## R8 elemental silicon in R-3, +2% biaxial strain parallel to (0001)
PET-MAD-S 1.6 (machine-learned potential) results
mean atomic volume: 18.7 Å^3/atom
experiment: unstrained Si (Fd-3m): volume 20.02 Å³/atom (298 K, diffraction)

## Fe3SO6 in R3, at 15 GPa
SevenNet-0 (machine-learned potential) results
mean atomic volume: 10.5 Å^3/atom